DFT results

Al2PSb (space group Pmn2_1, no. 31)
functional: DFT-PBEsol
CBM effective mass: 0.27 m0

ScZrSnC (space group P-3m1), Nb substituting for Sc, 1 in 8
functional: DFT-PBEsol
remark: doubtful: the average over energy may be far from the value at the Fermi level itself, and can even change the other way
DOS within ~0.4 eV of EF: 0.405 states/eV per atom

CoPdNi3 (space group Cm, no. 8)
functional: DFT-r2SCAN
net magnetic moment μ: 0.9 Bohr magnetons per atom

TiSe (space group Pnma, no. 62)
functional: PET-MAD-S 1.6 (machine-learned potential)
volume: 18 Å³ per atom
expt.: volume = 17.56 Å³/atom (diffraction)

Y6As2SbBi3 (space group P-1, no. 2), neutral yttrium-site vacancy (next to 2 As, 3 Bi and 1 Sb), supercell size: 36 atoms, reference: pure elements
functional: DFT-r2SCAN
formation energy E_f: 4.8 eV

Ag4TeSe3S2 (space group Cm, no. 8)
functional: DFT-PBEsol
volume: 23 Å³ per atom

Fe4Rh4Ni5 (space group P-1, no. 2), neutral rhodium-site vacancy, supercell size: 26 atoms, reference: pure elements
functional: DFT-r2SCAN
formation energy E_f: 1.9 eV

(010) CaAuInGa surface (space group Cmc2_1, no. 36), slab thickness = 10.5 Å
functional: DFT-PBEsol
DOS within ~0.2 eV of EF: 0.360 states/eV per atom